rock-salt TiC was studied in DFT (LDA), where its C33 equals 592 GPa, its C44 equals 179 GPa and its C66 equals 179 GPa. Measurements on it find a C44 of 180.9 GPa (single crystal, 298 K).

PtTe (space group R-3m) was studied in revPBE, where its mean atomic volume equals 24.7 Å3/atom. Experiment gives it a volume of 22.65 Å³/atom (diffraction).

Within DFT (LDA), LuNiSi₃ (space group Cmmm) is found to have a lattice parameter a of 3.829 Å, a cell length b of 20.533 Å and a c-axis length of 3.819 Å.

Within r2SCANh, AlB2-type CrB₂ is found to have a bulk modulus of 218 GPa. Measurements on it find a bulk modulus of 240.2 GPa (single crystal, 300 K, rectangular parallelepiped resonance).

NdTe₂ (space group P4/nmm) was studied in r2SCAN+rVV10, where its formation energy from the elements equals -1.49 eV per atom.

GdAs (space group Fm-3m) was studied in DFT (PBE), where its lattice parameter a equals 5.892 Å. Experiment gives it a = 5.854 Å.

Al (space group Fm-3m) was studied in OFR2, where its C33 equals 137 GPa, its C44 equals 44.6 GPa and its C66 equals 44.6 GPa. In the lab, it shows a C44 of 28 GPa (fcc).

CeOs4P12 (space group Im-3) was studied in rVV10, where its G_iso equals 115 GPa, its tensile modulus (isotropic) equals 278 GPa, its isotropic transverse contraction ratio equals 0.211, its C11 equals 318 GPa, its C12 equals 81.4 GPa and its C13 equals 81.4 GPa.

Within DFT (r2SCAN), ilmenite NaBiO3 (space group R-3) is found to have a lattice parameter a of 5.586 Å and a c-axis length of 15.893 Å. Experiment gives it a = 5.56, c = 16.02 Å (diffraction).

Within HSE06+D3, rhombohedral perovskite CsGeI₃ is found to have a computed bandgap energy of 0.89 eV. When it is measured, the band gap is 1.6 eV.

wolframite-type MgWO₄ was studied in DFT (PBEsol), where its mean atomic volume equals 10.9 Å3/atom. As measured, it has a volume of 11.00 Å³/atom (diffraction).

Mn2Al3Si3O11(OH)3 (space group P21/m) was studied in DFT (PBE), where its formation energy from the elements equals -2.29 eV per atom.